Calculated properties

r2SCAN+rVV10 predicts that Al2FeZr6 [P-62m, hexagonal] has a shear modulus of 53 GPa and a Young's modulus of 136 GPa.
r2SCAN predicts that the ZrHfO(0001) surface [P3m1, trigonal] (remark: on the first side of (0001), with the saddle 0.20 eV below the gas) has a barrier to splitting gaseous NH3 in r2SCAN of 0.00 eV.
r2SCAN gives LiMgAlSe3 [Cc] an energy of formation of -1.32 eV per atom.
RPBE gives Hf6C5 [C2/m, monoclinic] an adsorption energy of H by RPBE of -0.776 eV.
r2SCAN gives V3Ca2O8 [C2/m, monoclinic] an energy of formation of -2.93 eV per atom.
derived from HSE06, and from the study of doping limits (r2SCAN+rVV10, against HSE06's band edges) gives In2GeTe [I-42d, tetragonal] a span between the two doping limits of 0.75 eV.
r2SCAN+rVV10 predicts that In2Mg2Se4S [P-3m1, trigonal] has a shear modulus of 17 GPa and a Young's modulus of 45 GPa.
r2SCAN+rVV10 gives Sc4BSe3 [Cmmm] an energy of formation of -1.59 eV per atom.
r2SCAN gives Co4FeThSi3 [P4/mmm, tetragonal] an energy of formation of -0.59 eV per atom.
the RPA on formation and cohesion (on r2SCAN's orbitals) gives ScCa2O3 [Immm, orthorhombic] a formation energy by the RPA of -3.07 eV per atom and a cohesive energy by the RPA of 5.47 eV per atom.
In experiments on GaSbO4 (tetragonal, P42/mnm), the density is 6.57 g/cm³. LDA predicts that GaSbO4 [Cmmm, orthorhombic] has a density of 6.70 g/cm³ and an energy above competing phases of -99 meV/atom.
r2SCAN gives the (130) surface of Hf2ZrAlN [Cmcm] (remark: on (130), next to Hf) a barrier to splitting adsorbed H2O in r2SCAN of 0.35 eV and a transition-state energy for splitting H2O in r2SCAN of -0.655 eV.
Experiment gives BN (F-43m) a volume of 5.91 Å³/atom (diffraction). r2SCAN+rVV10 gives BN [Fmm2, orthorhombic] a volume of 8.9 Å³ per atom.
r2SCAN gives RhLiNa2H4 [I4/mmm, tetragonal] a net moment of 0.00 μB per atom.
r2SCAN+rVV10 predicts that NdCuOTe [P4/nmm] has a density of 7.47 g/cm³ and an energy above competing phases of 19 meV/atom.
an optimally tuned hybrid (PBE-based) predicts that SnCdRb2Te4 [I-42m, tetragonal] has a tuned share of exact exchange at short range of 33.7 % and a spread of the Wannier function that it's tuned on of 3.07 Å².
r2SCAN+rVV10 gives Nb5Se2 [I4/mmm, tetragonal] an elongation of the equilibrium shape of 1, a flatness of the equilibrium shape of 5.71, a share of the equilibrium shape on its main form of face of 75 %, a mean surface energy of the equilibrium shape of 0.634 J/m², a formation energy of a 5 nm particle of -0.378 eV per atom and a sphericity of the equilibrium shape of 0.59.
r2SCAN gives TiZr4Pb5O15 [Cm, monoclinic] a volume of 14.4 Å³ per atom.
r2SCAN gives Sc6As5Te [C2/m, monoclinic] a shear modulus of 60 GPa and a Young's modulus of 146 GPa.
r2SCAN predicts that Cu2PdTi2 [Immm, orthorhombic] has a density of 7.74 g/cm³, an energy above competing phases of 75 meV/atom, a cohesive energy of 4.50 eV/atom and a states at Fermi level of 0.61 per eV per atom.
HSE06 predicts that V12Sr16O39 [P1, triclinic] has a computed band gap of 0.42 eV.
HSE06 predicts that Al4Y4O11 [P1, triclinic] has a computed band gap of 2.77 eV.
r2SCANh predicts that SnPd8Ca7Te8O48 [P-1, triclinic] has a computed band gap of 1.69 eV.
r2SCAN+rVV10 gives SrPdIn [Pnma] an elongation of the equilibrium shape of 1.05, a flatness of the equilibrium shape of 1.11, a share of the equilibrium shape on its main form of face of 36 %, a mean surface energy of the equilibrium shape of 0.89 J/m², a formation energy of a 5 nm particle of -0.540 eV per atom and a sphericity of the equilibrium shape of 0.94.
In experiments on MgHg (Pm-3m), the formation enthalpy is -56.3 kJ/mol for MgHg (298 K, Knudsen effusion mass spectrometry). r2SCAN predicts that CsCl-type Mg0.5Hg0.5 has an energy of formation of -0.23 eV per atom.
r2SCAN gives the MnSrSi2(010) surface [Cmcm, orthorhombic] a surface energy of 0.99 J/m².
r2SCAN predicts that the (100) surface of GdFeO3 [Pnma] has an ionization potential of 5.44 eV.
r2SCAN gives Ca2AlVO5 [Ima2] an energy of formation of -3.15 eV per atom.
HSE06 with spin-orbit coupling predicts that ZrPbO4 [P2/c, monoclinic] has an excess of the least direct gap over the band gap by HSE06 with spin-orbit coupling of 0.17 eV and a narrowing of HSE06's band gap by spin-orbit coupling of -0.02 eV.
r2SCAN gives MoRh2 [Cmcm] a density of 11.77 g/cm³, an energy above competing phases of 30 meV/atom, a cohesive energy of 5.73 eV/atom and a states at Fermi level of 0.81 per eV per atom.
In the lab, NaNbO3 (orthorhombic perovskite, Pbcm) shows a formation enthalpy of -1299 kJ/mol (powder, 298 K, oxide melt solution calorimetry with thermochemical cycle). r2SCAN predicts that NaNbO3 [Pna21] has an energy of formation of -2.74 eV per atom.
In the lab, AlLiO2 (P41212) shows a volume of 10.52 Å³/atom (diffraction). r2SCAN+rVV10 gives tetragonal γ-AlLiO2 a volume of 10.3 Å³ per atom.